Computed values

| formula | symmetry | theory | V/N [A^3/atom] | lab value |
|---|---|---|---|---|
| β-zirconium monosilicide | - | r2SCAN | 17.6 | volume = 17.49 Å³/atom (diffraction) |
| europium dicarbide | I4/mmm | r2SCAN | 16.7 | EuC2 (C2/c): volume = 18.70 Å³/atom (298 K, diffraction) |
| Sc2Te | P4/nmm | r2SCAN | 22.8 | - |
| SnPb₄Te₅ | R3̄m | r2SCAN+rVV10 | 33.7 | - |